With DFT (PBEsol), we obtain for the Os-Pd compound OsPd5 (Cmmm) a lowest optical phonon at the zone centre (negative if imaginary) of 127.2 cm⁻¹.
With AM05, we obtain for Mo (Im-3m) a density of states within about 0.2 eV of the Fermi level of 0.620 states/eV per atom, a mean Fermi velocity of 7.981 10⁵ m/s, a Drude plasma energy (mean over directions) of 8.827 eV and a resistivity times mean free path, ρλ (mean over directions) of 5.891 10⁻¹⁶ Ω m². As measured, it has a plasma energy of 5.78 eV (from infrared Drude fit, optical). As measured, Mo (Im-3m) has a product of resistivity and mean free path of 7.7 10⁻¹⁶ Ω m² (film, 295 K, by Fuchs' model, Fuchs-Sondheimer fit of resistivity against thickness).
With DFT (r2SCAN), we obtain for the K-Cu-Bi compound K2CuBi (Cmcm) a lowest optical phonon at the zone centre (negative if imaginary) of -25.43 cm⁻¹.
Calculations on ordered Mg0.5Zn0.5Se (R3m) with MACE-MPA-0 (machine-learned potential) yield an elastic constant C44 of 17.65 GPa, a Poisson's ratio (Hill average) of 0.320, a longitudinal speed of sound in a polycrystal of 4.413 km/s, a transverse speed of sound in a polycrystal of 2.269 km/s and an elastic Debye temperature of 257.2 K.
With hybrid DFT (HSE06), we obtain for AgAlC4P2N2 (Cmm2) a calculated band gap of 4.3 eV.
Calculations on CdSiF6 (R-3) (on the lattice of HgSiF6) with HSE03 yield a calculated smallest direct gap of 7.262 eV.
Calculations on Ta3Nb2W (Cmmm) with DFT (PBEsol) yield a density of states within about 0.2 eV of the Fermi level of 1.154 states/eV per atom.
Calculations on the Rh-Pd-Sn compound RhPd2Sn (P4/mmm) (fixed RhNi2Sn cell) with HSEsol yield a lowest optical phonon at the zone centre (negative if imaginary) of 169.0 cm⁻¹.